[r²SCAN+rVV10] ordered IrTe1.5S0.5 (#186), (0001) slab: γ_surf = 0.26 J/m^2
[DFT-PBEsol] Nb12Si11B (#38): theoretical density = 6.70 g cm⁻³, energy relative to competing phases = 88 meV atom⁻¹, density of states at the Fermi energy = 0.51 per eV per atom
[r²SCAN+U+rVV10] RbFe(SeO3)2 (#148): enthalpy of formation = -1.25 eV/atom
[DFT-r2SCAN] Hf3PdAl2 (Fd-3m): G = 64 GPa, E = 165 GPa
[DFT-r2SCAN] Pd2IrSbTe2 (#62), (001) slab: γ_surf = 0.46 J/m^2
[DFT-r2SCAN] Mn-Al compound MnAl4 (#229): total magnetic moment per atom = 0.00 μ_B/atom
[PBEsol ΔSCF, scaled to measurement] calcium strontium orthosilicate (SrCaSiO4) (#14): estimated lowest 4f→5d absorption energy of Ce³⁺ = 3.88 eV
[r²SCAN+rVV10] ordered MgSe0.5S0.5 (#187): bulk modulus B_0 = 74 GPa
[DFT-r2SCAN] magnesium mercury zinc oxide (Mg24HgZn7O32) (#123): G = 109 GPa, E = 270 GPa
[r²SCAN+rVV10] cesium praseodymium magnesium bromide (Cs2Pr6MgBr20) (#225): volume per atom = 31.1 Å³/atom
[r²SCAN+rVV10] barium thulium telluride (BaTm2Te4) (#62): G = 25 GPa, E = 63 GPa
[DFT-r2SCAN] Ba4O3(O2) (#166): theoretical density = 5.54 g cm⁻³, energy relative to competing phases = 155 meV atom⁻¹, cohesive energy (E_coh) = 4.86 eV/atom
[DFT-r2SCAN] Hf6O11S (#14): average surface energy γ_avg of the Wulff particle = 0.97 J/m^2, area fraction of the dominant facet family in the Wulff shape = 56 %, Wulff shape flatness = 2.62, equilibrium crystal shape (ECS) elongation = 1.08, sphericity of the equilibrium crystal shape = 0.76, 5 nm particle formation energy = -3.495 eV/atom
[r²SCAN+U ΔSCF, scaled to measurement] LaGdSiO5 (#14): lowest Ce³⁺ 4f–5d absorption energy = 3.68 eV, E_em(Ce³⁺, 5d → 4f) = 3.05 eV
[DFT-HSE06] NaYB4C4 (I422): calculated energy band gap = 0.65 eV
[DFT-r2SCAN] Mg3Ga8Al2Sn3P16 (#31): G = 42 GPa, E = 107 GPa
[DFT-PBEsol] Ti5GeSb3 (#193): G = 77 GPa, E = 192 GPa
[HSE06 with spin-orbit coupling where it matters, averaged at 300 K, over all directions] cadmium germanium nitride (CdGeN2) (#122): average hole effective mass (HSE06) = 1.11 m_e
[DFT-r2SCAN] Ir-Nb-Ga compound Ir2NbGa (#129): total magnetic moment per atom = 0.00 μ_B/atom
[the study of a defect (r²SCAN, along one configuration coordinate)] NaW2O5(AsO4) (#19), N at the O position: total Huang-Rhys (HR) factor of the defect centre = 25.3
[DFT-HSE06] barium lanthanum copper telluride (BaLaCuTe3) (#62): calculated energy band gap = 1.19 eV
[r²SCAN+rVV10] Cs2Sn2O3 (I213): enthalpy of formation = -1.63 eV/atom
[r²SCAN's bands and phonons, by Fröhlich's formula] Sm2MgSiO6 (#14): Fröhlich coupling constant α of the more strongly coupled carrier (r2SCAN phonons) = 4.6
[r²SCAN+rVV10] Na2BiScTe4 (P2/m): G = 21 GPa, E = 53 GPa
[r²SCAN+rVV10] cesium yttrium oxide (CsY10O10) (#129): total magnetic moment per atom = 0.03 μ_B/atom
[HSE06+D3] LuGeSe3 (#14), neutral Se vacancy: total magnetic moment difference (cell with one vacancy minus perfect cell) = 0.00 μ_B
[DFT-HSE06] InCl (F-43m): calculated lowest direct bandgap = 3.06 eV, calculated energy gap including spin-orbit interaction = 2.92 eV
[DFT-r2SCAN] lutetium platinum boride (LuPtB3) (#63): total magnetic moment per atom = 0.00 μ_B/atom
[DFT-PBEsol] Y-Zr-Ni compound YZrNi2 (#38), (015) slab, non-spin-polarized: γ_surf = 1.62 J/m^2
[G0W0 from r²SCAN, before the exciton] Y2ThSiON4 (#140): calculated fundamental gap from G0W0 without electron–hole interaction = 3.37 eV
[r²SCAN+rVV10] scandium indium phosphide (ScIn3P4) (#186), (10-10) slab: ionization potential (IP) = 5.89 eV
[DFT-PBEsol] lithium bismuth oxide (LiBi3O5) (#197): theoretical density = 8.95 g cm⁻³, energy relative to competing phases = 68 meV atom⁻¹